Simulation summary

KBiHf2O6 (space group I-42m)
functional: LAK
atomic volume: 14 Å³ per atom

GeSSe, two-dimensional crystal, both in-plane lattice constants changed by -2%
functional: PBEsol
remark: doubtful
work function Φ: 5.6 eV

PdReSe4 (space group No. 156), P = 0.5 GPa
functional: rev-vdW-DF2
calculated band gap Eg: 0.0 eV

ordered PbGe1.5Si3.5 (space group No. 8)
functional: PBEsol
enthalpy of formation: 0.2 eV/atom

HfO2 (space group P42/nmc), +3% shear strain between [100] and [001]
functional: HSE06@PBE
calculated Eg (direct): 6.581 eV
lab value: unstrained HfO2 (phase not stated): smallest direct gap = 5.9 eV

ordered In0.2Ga0.8As0.2Sb0.8 (space group No. 160)
functional: PET-OMat-S (machine-learned potential)
enthalpy of formation: -0.1 eV/atom

Ga5AlP6 (space group No. 8)
functional: PBE
calculated Eg (direct): 1.365 eV

GeBiSbTe4 (space group No. 119), P = 2 GPa
functional: PBE
lattice parameter a: 6.099 Å
unit cell dimension c: 11.93 Å
mass density: 6.838 g cm⁻³
⟨dNN⟩: 2.997 Å
shortest Sb–neighbor distance in the first coordination shell: 3.035 Å
maximum first-shell bond length around antimony: 3.053 Å

InGa3Te2Se2 (space group P3m1), at 1 GPa
functional: PBE+D3(BJ)
change in cell volume: -3.208 %

ordered Ga0.5Al0.5BN2 (space group No. 38), uniaxial strain ∥ [100]: +1%
functional: r2SCAN
remark: doubtful
average electron effective mass: 0.59 m₀

Zr2HfCN2 (space group I4/mmm), on the lattice of Ti2HfCN2
functional: PBEsol
⟨dNN⟩: 2.144 Å
Zr-site bond length averaged over the 6 nearest neighbours: 2.182 Å

LaNiSi (space group No. 109), ε_biax = -1% in the (001) plane
functional: LDA
strain along the (001) plane normal: 0.998 %

rock-salt ZnO (space group Fm-3m), +4.5% shear strain between [110] and [001]
functional: PBE
⟨dNN⟩: 2.169 Å
shortest O–neighbor distance in the first coordination shell: 2.169 Å
maximum first-shell bond length around oxygen: 2.170 Å

LaNbO4 (space group P-4m2)
functional: PBEsol
remark: without LO-TO splitting
highest Γ-point phonon frequency: 633 cm^-1
lab value: LaNbO4 (C2/c): highest zone-centre phonon = 803 cm⁻¹ (at room temperature, by Raman spectroscopy, on a polycrystal)

TiWO5 (space group No. 38), ε_biax = -4.5% in the (100) plane
functional: PET-OMat-S (machine-learned potential)
atomic volume: 12 Å³ per atom

YAl2 (space group No. 227)
functional: PBE
wavenumber of the lowest-lying optical phonon at the Brillouin zone centre (negative if imaginary): 156.1 cm^-1